Simulation summary

GGA-PBEsol gives Hf3VC2N2 (P3m1) an average DOS within approximately ±0.2 eV of the Fermi level of 0.725 states/eV per atom. AM05 gives FeCoNi2 (P-3m1) a computed band gap of 0.00 eV. PET-MAD-S 1.6 (machine-learned potential) gives NbW2Mo3 (Cmm2) ((010)-plane biaxial strain: +3%) a cell volume per atom of 16.8 Å³ per atom. GGA-PBEsol gives Zr2TiVSi4 (Pmm2) (at 9 GPa) an average DOS within approximately ±0.2 eV of the Fermi level of 0.493 states/eV per atom. SCAN gives Nb (Fm-3m) (remark: doubtful: the cell is unstable against strain in DFT) an elastic stiffness constant C11 of -37.96 GPa, an elastic stiffness constant C12 of 282.6 GPa and an elastic stiffness constant C44 of -72.39 GPa. rev-vdW-DF2 gives PtReSe4 (P3m1) (at 1.5 GPa) an average DOS within approximately ±0.2 eV of the Fermi level of 0.562 states/eV per atom, a spin polarisation in the vicinity of the Fermi level of 76.50 % and a maximum local spin moment of 0.843 μB. When GaSb (F-43m) is measured, the density is 5.6137 g/cm³ (single crystal, 298 K) and a = 6.12 Å (zincblende, 293 K). GGA-PBE predicts that gallium antimonide (GaSb) has a D_calc of 5.298 g/cm3, an average distance from each atom to its closest neighbor of 2.691 Å, a unit cell dimension a of 6.215 Å and an average of the 4 shortest interatomic distances from the Ga site of 2.691 Å. GGA-PBEsol predicts that Hg3Zn3SeTe5 (P3m1) has a cell volume per atom of 30.1 Å³ per atom. Experimentally, InAs (F-43m) has a shear modulus of 29.5 GPa (isotropic average of measured elastic constants) and a Young's modulus of 74 GPa. GGA-PBE predicts that wurtzite indium arsenide (P6_3mc) (remark: doubtful) has a G_Hill of 23.78 GPa, an isotropic Young's modulus in the Voigt–Reuss–Hill (VRH) scheme of 61.31 GPa, an elastic stiffness constant C11 of 82.40 GPa, an elastic stiffness constant C12 of 37.12 GPa, an elastic stiffness constant C13 of 24.93 GPa and an elastic stiffness constant C33 of 97.24 GPa. GGA-PBEsol predicts that hexagonal boron nitride (-0.8% [11-20] uniaxial strain) has a CBM effective mass of 0.52 m_e. GGA-PBEsol predicts that MgZn3O4 (P3m1) (-2.4% biaxial strain in the (0001) plane) has an ε_⊥ (normal to the (0001) plane) of 2.414 %. r²SCAN predicts that SnGe (P-3m1) has a v_t (polycrystal) of 2.199 km s⁻¹ and a Debye characteristic temperature from elastic data of 237.2 K. PBE0@PBE predicts that MoSeTe (R3m) has a computed band gap of 1.61 eV. PBE0@PBE predicts that Al4P3As (Amm2) ((001)-plane biaxial strain: -2.4%) has a computed minimum direct band gap of 2.769 eV. revTPSS gives NbRe2 (I4/mmm) a cell volume per atom of 15.6 Å³ per atom. MACE-MPA-0 (machine-learned potential) gives TiVO4 (Cm) (+2.4% biaxial (010) strain at constant perpendicular cell length) an energy difference ΔE with respect to the unstrained lattice of 13.82 meV per atom and an average in-plane normal stress (+ tensile, − compressive) of 7.166 GPa.